Calculated properties

At the PET-OMat-S (machine-learned potential) level, BaNiF₄ (Cmc2₁) ([100] axis strained uniaxially by -0.75%) shows a volume of 15.3 Å³/atom. In experiments on unstrained BaNiF4 (Cmc21), the volume is 14.59 Å³/atom (296 K, diffraction).

According to DFT (PBEsol), TaNbC₂ (P-6m2) has a volume of 11.3 Å³/atom.

At the vdW-DF-cx level, SrCdSnH2 (P3m1) shows a volume of 18.6 Å³/atom.

At the vdW-DF-C09 level, Sn₃SSe₂ (P-3m1) (at 1.5 GPa) shows a volume of 25.7 Å³/atom.

At the r2SCAN meta-GGA level, CoCuSn₂ (P-3m1) shows a volume of 17.6 Å³/atom.

According to PBE+D3(BJ), alpha-cristobalite GeO₂ (P4₁2₁2) (ε_biax = +0.8% in the (110) plane) has a volume of 14.5 Å³/atom. As measured, unstrained GeO2 (P42/mnm) has a volume of 9.22 Å³/atom (diffraction).

According to rigid-ion Morse (force field), ZrGeSiO₆ (P2) (at 5 GPa) has a volume of 18.1 Å³/atom.

According to Stillinger-Weber (force field), CdHgSTe (P3m1) has a volume of 29.1 Å³/atom.

At the rev-vdW-DF2 level, SiBr4 (P21/c) (at 0.5 GPa) shows a volume of 31.1 Å³/atom. Measurements on SiBr4 (P21/c) at ambient pressure find a volume of 33.91 Å³/atom (147 K, diffraction).

According to DFT (PBEsol), Li₂PbSbBi (P4mm) has a volume of 27.8 Å³/atom.

According to DFT-LDA, PdNiGeSi (Pmc2₁) has a volume of 13.6 Å³/atom.

According to optB88-vdW, SnGe2Sb2Te6 (R3m) has a volume of 33.3 Å³/atom.

According to PET-OMat-S+D3(BJ) (machine-learned potential), Ge₂CO₆ (C222) (at 7.5 GPa) has a volume of 12.3 Å³/atom.

At the optB86b-vdW level, Bi4S3Te3 (R3m) shows a volume of 30.0 Å³/atom.

According to r2SCAN meta-GGA, Ta2WMoC4 (Amm2) (-1.5% biaxial strain in the (010) plane) has a volume of 10.7 Å³/atom.

According to r2SCAN meta-GGA, Ga₃AsP₂O₁₂ (C2) (ε_biax = +1.6% in the (001) plane) has a volume of 13.5 Å³/atom.

At the GFN1-xTB (tight binding) level, HfTi₃N₄ (P4/mmm) (ε_biax = +3% in the (100) plane) shows a volume of 9.8 Å³/atom.

According to PET-OMat-S (machine-learned potential), Al₂GaP₂As (P3m1) has a volume of 21.7 Å³/atom.

At the r2SCAN meta-GGA level, ZrSiC₂ (P6₃mc) shows a volume of 13.4 Å³/atom.

At the MACE-MPA-0 (machine-learned potential) level, CdZn₃S₄ (Pm) shows a volume of 21.6 Å³/atom.

At the DFT (PBE) level, Ba₃Al₃SiGe₂ (R32) (ε_biax = +3% in the (0001) plane) shows a volume of 29.7 Å³/atom.

According to r²SCAN+D4, BiSbS3 (C2) (+2% biaxial strain in the (001) plane) has a volume of 27.2 Å³/atom.

At the DFT (PBEsol) level, MnNiSSe (Pmc2₁) shows a volume of 17.0 Å³/atom.

At the r²SCAN+rVV10 level, CuSe (P4/nmm) ([110] axis strained uniaxially by +1.6%) shows a volume of 19.0 Å³/atom. In the lab, unstrained CuSe (P63/mmc) shows a volume of 19.31 Å³/atom (diffraction).

At the PET-MAD-S 1.6 (machine-learned potential) level, InGaPAs (P-4m2) (+1.5% biaxial strain in the (001) plane) shows a volume of 24.6 Å³/atom.

According to BKS (force field), SiO₂ (Cmce) has a volume of 17.5 Å³/atom. Measurements on SiO2 (P3221) find a volume of 12.56 Å³/atom (298 K, diffraction).

According to DFT (PBEsol), LaPd₂Ge₂ (I4/mmm) (at 8 GPa) has a volume of 18.1 Å³/atom.

According to DFT (PBE), ScInAlN₃ (P3m1) has a volume of 11.0 Å³/atom.

According to GFN1-xTB (tight binding), GeSi2N4 (Cc) (-1% biaxial strain in the (001) plane) has a volume of 10.7 Å³/atom.

According to DFT-LDA, InGaSe₂ (R3m) (ε_biax = +2% in the (0001) plane) has a volume of 26.4 Å³/atom.

According to MACE-MPA-0 (machine-learned potential), AlGa2P3 (P3m1) has a volume of 20.8 Å³/atom.

At the MACE-MPA-0 (machine-learned potential) level, Mg₂Cd (Cmcm) ([010] axis strained uniaxially by +0.8%) shows a volume of 22.0 Å³/atom.